First-principles data

When PbBeS2 (#187) is calculated with rVV10, the hole effective mass (harmonic mean over directions) is 1.488 m0.
We ran DFT (PBE) on Mg2ZrHfS6 (R3) and found that its hole effective mass (harmonic mean over directions) is 0.567 m0.
We ran r2SCAN+rVV10 on joegoldsteinite (manganese thiochromite) (remark: not the ground state) and found that its hole effective mass (harmonic mean over directions) is 1.021 m0 and its max. atomic spin moment m_s is 4.129 μB. In experiments on MnCr2S4 (Fd-3m), the ordered moment is 4.7 μB (powder, for Mn, 4.2 K, neutron diffraction).
When HfPtS4 (P2/m) is calculated with rev-vdW-DF2 (remark: doubtful), the hole effective mass (harmonic mean over directions) is 0.607 m0.